First-principles data

| Formula | Symmetry | System | Functional | Remark | Magnetic moment per atom [Bohr magnetons per atom] | experimental value |
|---|---|---|---|---|---|---|
| Ce2BiO2 | I4/mmm, no. 139 | - | SCAN | - | 0.29 | - |
| Y3Fe6NiB2 | P63/mmc, no. 194 | - | DFT (PBE) | - | 0.82 | - |
| NaFeO2 | C2/m, no. 12 | - | LAK | - | 0.00 | NaFeO2 (R-3m): saturation moment per atom = 1.25 μB (in a saturating field, pulsed-field magnetization to 25 T) |
| MgNiO2 | C2/m, no. 12 | (001) in-plane biaxial strain of +1.5% | DFT (PBE) | doubtful | 0.17 | - |
| Co2PtNi | Cmmm, no. 65 | -1.5% [001] uniaxial strain | DFT (PBEsol) | - | 1.10 | - |
| NbVO4 | Cmmm, no. 65 | +2.25% [001] uniaxial strain | WC | - | 0.33 | - |
| Y2FeSi3 | P63/mmc, no. 194 | - | DFT (PBE) | - | 0.00 | - |
| Ni2AlO4 | Fd-3m, no. 227 | - | HSE06 hybrid DFT | - | 0.43 | - |
| V3PdZn8 | P4/mmm, no. 123 | - | DFT-LDA | not the ground state | 0.05 | - |
| NiOCl | - | freestanding sheet, lattice fixed to that of CrOCl | DFT (PBEsol) | - | 0.10 | - |
| YCoNi4 | Cmmm, no. 65 | - | DFT (PBEsol) | - | 0.44 | - |
| Mn6AlSn | P-6m2 | - | SCAN | not the ground state | 2.31 | - |